At the GGA-PBEsol level, tetragonal InSi<sub>2</sub>PO<sub>8</sub> [#119] shows a density of 4.714 g/cm^3, an average distance from each atom to its closest neighbor of 1.698 Å, a lattice constant a of 6.243 Å, a c-axis lattice parameter of 5.965 Å and a P-site bond length averaged over the 8 nearest neighbours of 1.994 Å.
According to SevenNet-0 (machine-learned potential), PtIn4 [Im-3m] (remark: without LO-TO splitting) has a highest optical phonon frequency at Γ of 173 1/cm.
At the GGA-PBE level, tetragonal AuNiO<sub>2</sub> [#115] (remark: doubtful: it includes the strain energy of another functional's geometry) shows a formation enthalpy of -0.28 eV atom⁻¹.
According to GLLB-SC, cubic CdS [#216] has a calculated band-gap energy of 2.36 eV. In experiments on it, the band gap is 2.42 eV (sphalerite, 298 K).
According to PET-OMat-S (machine-learned potential), YAlPAs [R3m] has a lowest zone-center optical phonon frequency (negative if imaginary) of 40.41 1/cm.
At the GGA-PBEsol level, Na5Cl4Br [R-3m] (-2.25% biaxial strain in the (0001) plane) shows a strain perpendicular to the (0001) plane of 1.984 %.
At the HSEsol level, Cu2ZnSnSe4 [I-42m] (+1.5% biaxial strain in the (100) plane, other dimensions held) shows a calculated E<sub>g</sub>^dir of 0.319 eV. In the lab, unstrained Cu2ZnSnSe4 (tetragonal (kesterite or stannite), I-4) shows a band gap of 0.95 eV (300 K, spectroscopic ellipsometry).
According to rSCAN, orthorhombic HfTiO<sub>4</sub> [#47] (ε_[010] = +1.5%, uniaxial) has a volume per atom of 11.6 Å^3/atom.
At the r2SCAN meta-GGA level, monoclinic Zn<sub>3</sub>Mg<sub>3</sub>N<sub>4</sub> [#10] shows an electron band mass of 0.22 m0.
According to MS2, monoclinic Bi<sub>2</sub>TiWO<sub>8</sub> [#5] has a calculated band-gap energy of 2.14 eV.
At the r2SCAN meta-GGA level, orthorhombic TiTaC<sub>2</sub> [#59] (+2.4% axial strain along [100] at fixed cross-section) (remark: without LO-TO splitting) shows a highest optical phonon frequency at Γ of 648 1/cm.
According to vdW-DF-cx, monoclinic ZrTi<sub>2</sub>PdSi<sub>4</sub> [#6] (remark: doubtful: the average over energy may be far from the value at the Fermi level itself, and can even change the other way) has an average DOS within approximately ±0.2 eV of the Fermi level of 0.609 states/eV per atom.
At the bond-order (force field) level, rhombohedral Cd<sub>2</sub>SeTe [#160] ((0001) in-plane biaxial strain of -3.6%, no out-of-plane cell relaxation) shows a total energy per atom referenced to zero strain of 24.98 meV per atom and a mean in-plane stress (negative in compression) of -4.041 GPa.
According to PET-OMat-S (machine-learned potential), orthorhombic LiFePO<sub>4</sub> [#43] has an energy per atom referenced to the Pnma structure of 49.00 meV per atom.
According to PBEsol+D3, orthorhombic CdSTe<sub>4</sub> [#31] has an average DOS within approximately ±0.4 eV of the Fermi level of 0.538 states/eV per atom.
According to HSE06 hybrid DFT, monoclinic Bi<sub>3</sub>SbSeTe<sub>5</sub> [#8] has a calculated band-gap energy of 0.41 eV.
According to GGA-PBE, monoclinic SiGe [#6] has a calculated E<sub>g</sub>^dir of 0.402 eV.
At the EAM (force field) level, tetragonal Fe<sub>2</sub>PtNi [#139] shows an isotropic shear modulus μ (Hill approximation) of 45.19 GPa, a Young's modulus (Voigt–Reuss–Hill average) of 124.7 GPa, an elastic constant C<sub>11</sub> of 187.0 GPa, an elastic constant C<sub>12</sub> of 164.1 GPa, an elastic constant C<sub>13</sub> of 162.4 GPa and an elastic constant C<sub>33</sub> of 213.8 GPa.
At the GGA-PBEsol level, monoclinic Hf<sub>2</sub>TiC<sub>3</sub> [#10] ((001) in-plane biaxial strain of -3.6%, no out-of-plane cell relaxation) (remark: doubtful) shows a total energy per atom referenced to zero strain of 63.07 meV per atom.
At the GFN1-xTB (tight binding) level, rhombohedral Ag<sub>2</sub>ClBr [#166] shows a volume per atom of 23.4 Å^3/atom.
At the PET-OMat-S (machine-learned potential) level, CaMn3Te4 [P-3m1] (remark: not the ground state) shows a lowest zone-center optical phonon frequency (negative if imaginary) of 50.28 1/cm.
At the DFT-LDA level, tetragonal InGaAl2N4 [I-4] (-1.2% axial strain in the [100] direction) shows a lowest zone-center optical phonon frequency (negative if imaginary) of 178.1 1/cm, a mean clamped-ion dielectric constant of 5.502 and a direction-averaged n(0) of 2.346.
At the GGA-PBE level, rhombohedral Pb<sub>2</sub>HfZrO<sub>6</sub> [#160] shows a lowest zone-center optical phonon frequency (negative if imaginary) of -63.93 1/cm.
According to GGA-PBEsol, rhombohedral Hf<sub>5</sub>Al<sub>2</sub>C<sub>3</sub> [#166] (-3.6% biaxial strain parallel to (0001)) (remark: doubtful) has an average DOS within approximately ±0.2 eV of the Fermi level of 0.296 states/eV per atom.